[GGA-PBEsol] PtCuAl2 in P21: density of states within about 0.2 eV of the Fermi energy = 0.256 states/eV per atom
[optB86b-vdW] FePd3Cu3Al in P-4m2: density of states within about 0.2 eV of the Fermi energy = 0.607 states/eV per atom, spin polarization around the Fermi energy = -62.47 %, largest atomic spin magnetic moment = 3.040 Bohr magnetons
[WC] Lu2In3Zn3 in Pmm2 (remark: doubtful): density of states within about 0.2 eV of the Fermi energy = 0.417 states/eV per atom
[GGA-PBEsol] PbBi5 in #189, at 1.5 GPa (remark: doubtful): density of states within about 0.2 eV of the Fermi energy = 0.547 states/eV per atom
[GGA-PBEsol] SbGa4P3As2 in #160: density of states within about 0.2 eV of the Fermi energy = 0.240 states/eV per atom
[r²SCAN] Ga4NAs2Sb in #25: density of states within about 0.2 eV of the Fermi energy = 0.097 states/eV per atom
[r²SCAN] Mg2PdAg in #123, +3.6% biaxial strain in the (110) plane: density of states within about 0.2 eV of the Fermi energy = 0.334 states/eV per atom, average Fermi velocity = 9.797 10⁵ m/s, strain energy per atom = 16.61 meV/atom, direction-averaged in-plane stress σ_ip (positive for tension) = 4.176 GPa
[rVV10] B2 MgSc in #221, -1% uniaxial strain along [110]: density of states within about 0.2 eV of the Fermi energy = 1.260 states/eV per atom, average Fermi velocity = 2.993 10⁵ m/s
[GGA-PBEsol] TiTaAg2 in P4/mmm: density of states within about 0.2 eV of the Fermi energy = 1.014 states/eV per atom, average Fermi velocity = 4.192 10⁵ m/s, largest atomic spin magnetic moment = 0.000 Bohr magnetons
[GGA-PBEsol] MnFePtNi in #47: density of states within about 0.2 eV of the Fermi energy = 1.127 states/eV per atom, spin polarization around the Fermi energy = -34.21 %, largest atomic spin magnetic moment = 3.180 Bohr magnetons
[PW91] FePtNi in #156, -1% biaxial strain in the (0001) plane: density of states within about 0.2 eV of the Fermi energy = 0.893 states/eV per atom, average Fermi velocity = 3.908 10⁵ m/s, spin polarization around the Fermi energy = -58.49 %, largest atomic spin magnetic moment = 2.780 Bohr magnetons, strain energy per atom = 3.629 meV/atom, direction-averaged in-plane stress σ_ip (positive for tension) = -4.357 GPa
[BLYP] Co4InGe in #187: density of states within about 0.2 eV of the Fermi energy = 1.752 states/eV per atom, spin polarization around the Fermi energy = -65.28 %, largest atomic spin magnetic moment = 1.301 Bohr magnetons
[rev-vdW-DF2] PtReSe4 in P2/m: density of states within about 0.2 eV of the Fermi energy = 0.593 states/eV per atom
[GGA-PBE] CdSiSeTe2, sheet, +1% uniaxial strain in its plane, at right angles to a shortest lattice vector (remark: doubtful): density of states within about 0.2 eV of the Fermi energy = 0.369 states/eV per atom
[LDA] B27 FeB, spins ferromagnetic: density of states within about 0.2 eV of the Fermi energy = 0.797 states/eV per atom, spin polarization around the Fermi energy = -78.78 %, largest atomic spin magnetic moment = 1.081 Bohr magnetons; vs expt.: FeB (Pnma): ordered moment = 1.1 μB (for Fe, 4 K, magnetisation)
[LDA] ordered Ta0.2Nb0.8N in #38, +1.6% biaxial strain in the (001) plane: density of states within about 0.2 eV of the Fermi energy = 0.093 states/eV per atom
[LDA (VWN)] rocksalt NdSe in #225: density of states within about 0.2 eV of the Fermi energy = 5.912 states/eV per atom, average Fermi velocity = 0.445 10⁵ m/s, spin polarization around the Fermi energy = 95.34 %, largest atomic spin magnetic moment = 3.494 Bohr magnetons; vs expt.: ordered moment = 1.57 μB (cubic, for Nd, 4.2 K)
[GGA-PBEsol] CdWMoO6, sheet: density of states within about 0.2 eV of the Fermi energy = 0.385 states/eV per atom
[PBE+SOC] In2PAs in R-3m: density of states within about 0.2 eV of the Fermi energy = 0.528 states/eV per atom, average Fermi velocity = 6.853 10⁵ m/s
[GGA-PBE] ordered Hf0.5Zr0.5 in #187, +2% biaxial strain in the (0001) plane, other dimensions held: density of states within about 0.2 eV of the Fermi energy = 0.894 states/eV per atom, average Fermi velocity = 3.150 10⁵ m/s
[AM05] NiCu4 in #166: density of states within about 0.2 eV of the Fermi energy = 0.474 states/eV per atom
[GGA-PBEsol] RhNiCuAl3 in #38: density of states within about 0.2 eV of the Fermi energy = 0.335 states/eV per atom
[GGA-PBE] Na4AgAlSn2 in C2/m (remark: doubtful): density of states within about 0.2 eV of the Fermi energy = 0.150 states/eV per atom
[LDA] GaBAsSb in #160, at 7.5 GPa: density of states within about 0.2 eV of the Fermi energy = 0.344 states/eV per atom, average Fermi velocity = 9.357 10⁵ m/s